hexagonal Hf6PtAl2 [P-62m, #189] | HSEsol | volume: 20 Å³ per atom
monoclinic Li3AsSe3S [Cm, #8] | PET-MAD-S 1.6 (machine-learned potential) | volume: 23 Å³ per atom
NbCo2Zn [Fm-3m], +1.2% biaxial strain in the (001) plane | LDA (remark: doubtful) | volume: 12 Å³ per atom
cubic Co3Ni [Pm-3m, #221] | EAM (force field) | volume: 11 Å³ per atom
monoclinic ordered AgAlTe0.5Se1.5 [C2, #5] | PBEsol | volume: 25 Å³ per atom
trigonal In2GaN3 [P3m1, #156] | PBEsol | volume: 14 Å³ per atom
orthorhombic AlB2As3 [Imm2, #44] | PBEsol+D3(BJ) | volume: 16 Å³ per atom
trigonal Zr6N [P-31m, #162] | HSE06 | volume: 21 Å³ per atom
orthorhombic BaAg2VS4 [I222, #23] | PBEsol | volume: 22 Å³ per atom
rock salt ZrC [Fm-3m, #225], -1% [111] uniaxial strain | HSEsol | volume: 13 Å³ per atom; vs measured: unstrained ZrC (Fm-3m): volume 12.98 Å³/atom (298 K, diffraction)
tetragonal BeZnSe2 [P-4m2, #115] | r2SCAN | volume: 20 Å³ per atom
alpha-Li2O | LDA | volume: 8 Å³ per atom; vs measured: volume 8.26 Å³/atom (diffraction)
orthorhombic K2ZrRuO6 [Amm2, #38] | r2SCAN | volume: 15 Å³ per atom
MgZnO2 [P-4m2], -4.5% biaxial strain in the (001) plane | PET-OMat-S (machine-learned potential) | volume: 12 Å³ per atom
tetragonal ordered MgSi0.5Sn0.5 [I4/mmm, #139] | PET-MAD-S 1.6 (machine-learned potential) | volume: 20 Å³ per atom
tetragonal Li4OBr2 [I4/mmm, #139] | r2SCAN+D3(BJ)-ATM | volume: 15 Å³ per atom
tetragonal TiPtZn [P4mm, #99] | HISS | volume: 15 Å³ per atom
trigonal RuCoPbO6 [P312, #149], under an applied pressure of 8 GPa | HSEsol | volume: 10 Å³ per atom
monoclinic ordered Hf0.5Ti0.5Te2 [P2/m, #10], under an applied pressure of 3 GPa | r2SCAN+rVV10 | volume: 27 Å³ per atom
tetragonal Mg2Sc2Cu [I4/mmm, #139], -1.5% [100] uniaxial strain | r2SCAN | volume: 21 Å³ per atom
tetragonal PbO2 [I41/amd, #141] | PET-MAD-S 1.6 (machine-learned potential) | volume: 16 Å³ per atom; vs measured: PbO2 (P42/mnm): volume 13.87 Å³/atom (diffraction)
rhombohedral Nb2Ni3Co [R-3m, #166], under an applied pressure of 2.5 GPa | PBEsol | volume: 12 Å³ per atom
wurtzite CdSe, +0.5% isotropic strain within the (10-10) plane | PET-OMat-S (machine-learned potential) | volume: 30 Å³ per atom; vs measured: unstrained CdSe (P63mc): volume 28.05 Å³/atom (diffraction)
MgPb2Zn2S5 [R3m] | HSE06 | volume: 20 Å³ per atom
cubic Ca2PdAu [Fm-3m, #225], +1% isotropic strain within the (110) plane | AM05 | volume: 22 Å³ per atom
CuPN2 [I-42d], -2.4% uniaxial strain along [001] | LDA | volume: 9 Å³ per atom
orthorhombic BS [Fmm2, #42] | rVV10 | volume: 14 Å³ per atom
InGa4P3As2 [R3m], +0.5% uniaxial strain along [11-20] | GFN1-xTB (tight binding) | volume: 23 Å³ per atom
hexagonal Zr2ZnC [P63/mmc, #194] | r2SCAN | volume: 17 Å³ per atom
cubic NiSi2 [Fm-3m, #225] | r2SCAN+rVV10 | volume: 13 Å³ per atom; vs measured: volume 13.17 Å³/atom (diffraction)
monoclinic ordered PbSe0.5S0.25Te0.25 [Cm, #8], +1% [001] uniaxial strain | PBEsol | volume: 29 Å³ per atom
monoclinic ordered Ta0.75Nb0.25Al [Pm, #6] | r2SCAN+rVV10 | volume: 17 Å³ per atom